We ran HSE12s on Y2SeO6 [I-42m] (on the lattice of Y2SO6) and found that its theoretical direct band gap is 6.522 eV. When Pb4CdS4Te [I4/m] is calculated with sX-LDA, the theoretical direct band gap is 1.177 eV. We ran evGW@r2SCAN on In2GaBNP3 [P1] and found that its theoretical direct band gap is 0.698 eV. We ran evGW0@r2SCAN on β-InSe [P63/mmc] (started as P63/mmc) and found that its theoretical direct band gap is 1.448 eV. Experimentally, InSe (P63/mmc) has a band gap of 1.27 eV (300 K, optical absorption). We ran r2SCAN meta-GGA on Sc4In3N7 [I4/mmm] and found that its theoretical direct band gap is 0.987 eV. When CTe2 [Pbcn] is calculated with evGW0@r2SCAN, the theoretical direct band gap is 2.169 eV. When C6H10Cl4N4Sn [P-1] (at 1.5 GPa) is calculated with optB88-vdW, the theoretical direct band gap is 1.607 eV. We ran M06 on triclinic CaGe2O5 (-2.25% biaxial strain in the (001) plane) and found that its theoretical direct band gap is 5.592 eV.